Calculated properties

With TPSS, we obtain for CaK2Cl4 (I4/mmm, tetragonal) a directionally averaged hole effective mass (harmonic mean) of 2.629 m_e.

Calculations on CuPt9Cr2 (I4/mmm, tetragonal) (I4/mmm ordering, 56% unlike pairs) with GGA-PBEsol yield a formation energy of -0.2 eV per atom.

With HSE12, we obtain for C12H10Cl2HgN2O4 (P-1, triclinic) (pressurized to 1 GPa) a theoretical electronic band gap of 3.7 eV.

Calculations on Ga6Ni5Mn (Immm, orthorhombic) ((001) biaxial strain, ε = -1%) with GGA-PBEsol (remark: not the ground state) yield a unit-cell parameter a of 3.960 angstrom, a b-axis lattice constant of 5.875 angstrom, a unit cell dimension c of 12.22 angstrom, a calculated density of 8.954 g/cc, a mean distance to the closest neighbouring atom of 2.460 angstrom and a minimum first-shell coordination distance d_min of Ga of 2.445 angstrom.

Calculations on Al3Ga2AsSb4 (Cm, monoclinic) (uniaxially strained by +2% along [010]) with HLE17 yield a directionally averaged hole effective mass (harmonic mean) of 0.129 m_e.

With HSE06 hybrid DFT, we obtain for PtRh5TaTi (Pmm2, orthorhombic) a lowest zone-center optical phonon frequency (negative if imaginary) of 115.9 cm⁻¹.

With GGA-PBEsol, we obtain for ScNiSb (F-43m) (on the lattice of LuNiSb) a maximum atom-resolved spin moment of 0.000 Bohr magnetons, a ν (Hill average) of 0.204, a vL (polycrystal) of 5.071 km/s, a polycrystalline shear wave velocity of 3.093 km/s and a θD from elastic constants of 377.1 K.

Calculations on AlNiCoNb (F-43m, cubic) ((001) biaxial strain, ε = -0.5%) with PBEsol+DMFT yield a maximum PM-phase persistent d-shell moment of 0.430 Bohr magnetons, a largest instantaneous d-shell magnetic moment of 1.716 Bohr magnetons and a quasiparticle mass renormalisation of 1.520.

With rVV10, we obtain for Sn2S3Te (P3m1, trigonal) a bulk modulus K of 31 GPa.

With PET-OMat-S (machine-learned potential), we obtain for Al6Zn6Y2Gd (Fmmm, orthorhombic) a G_VRH of 45.40 GPa, a Young's modulus (Voigt–Reuss–Hill average) of 114.0 GPa, a ν (Hill average) of 0.256, a vL (polycrystal) of 5.120 km/s, a polycrystalline shear wave velocity of 2.932 km/s and a θD from elastic constants of 365.8 K.

Calculations on Zn2Si2SbPAs2 (C2, monoclinic) with r2SCAN meta-GGA yield a CBM effective mass of 0.20 m_e.

With GGA-PBEsol, we obtain for HfNi7 (P-6m2) a lowest zone-center optical phonon frequency (negative if imaginary) of 102.4 cm⁻¹.

When Pb0.6Sn0.4Se0.6Te0.4 (alloy, Fm-3m) is measured, the Debye temperature is 188.1 K (from elastic constants, from measured sound speeds). With PET-MAD-S 1.6 (machine-learned potential), we obtain for Pb3Sn2Se3Te2 (R-3m, rhombohedral) an elastic stiffness constant C44 of 36.30 GPa, a ν (Hill average) of 0.281, a vL (polycrystal) of 3.185 km/s, a polycrystalline shear wave velocity of 1.756 km/s and a θD from elastic constants of 185.7 K.

With r2SCAN meta-GGA, we obtain for GaIn2ScN4 (Cmmm, orthorhombic) a theoretical minimum vertical band gap of 1.301 eV.

When PdTi (Pm-3m) at ambient pressure is measured, the volume is 16.08 Å³/atom (diffraction). Calculations on B2 PdTi (pressurized to 7.5 GPa) with SCAN yield an average volume per atom of 15 Å³/atom.

With PET-MAD-S 1.6 (machine-learned potential), we obtain for Hg2CdMgSe4 (P4mm, tetragonal) a formation energy of -0.6 eV per atom.

With B3PW91, we obtain for ZnHg2Pb2Te5 (I-4m2, tetragonal) (using the Cd2Hg2ZnTe5 cell parameters) a theoretical electronic band gap of 1.4 eV.

Calculations on nickeline (NiAs) (P63/mmc, hexagonal) (biaxially strained by +3% in the (10-10) plane, cell otherwise fixed) with r2SCAN meta-GGA (remark: without LO-TO splitting) yield a highest optical phonon frequency at Γ of 243 cm⁻¹.

With HSE06 hybrid DFT, we obtain for ZrPt5Ag2 (I4/mmm) an elastic stiffness constant C33 of 221.6 GPa, an elastic stiffness constant C44 of 83.69 GPa, a ν (Hill average) of 0.339, a vL (polycrystal) of 4.085 km/s, a polycrystalline shear wave velocity of 2.017 km/s and a θD from elastic constants of 266.2 K.

With mBEEF, we obtain for GaAlCuCo2Ti (Pmm2, orthorhombic) (Pmm2 ordering, 50% unlike pairs) a theoretical electronic band gap of 0.0 eV.

With HSE06 hybrid DFT, we obtain for NiYSi (I41md, tetragonal) a theoretical electronic band gap of 0.0 eV.

With GGA-PBEsol, we obtain for GdLa6Se8 (Fm-3m, cubic) (remark: without LO-TO splitting) a highest optical phonon frequency at Γ of 188 cm⁻¹.

Calculations on HfLa2MgO6 (R3, rhombohedral) with r2SCAN meta-GGA yield an average volume per atom of 13 Å³/atom.

With GGA-PBEsol, we obtain for SnInAu2 (R-3m, rhombohedral) an electronic density of states near the Fermi level (within about 0.2 eV) of 0.416 states/eV per atom, a mean Fermi speed of 11.65 10⁵ m/s and an energy per atom referenced to the Pmmn structure of 86.16 meV/atom.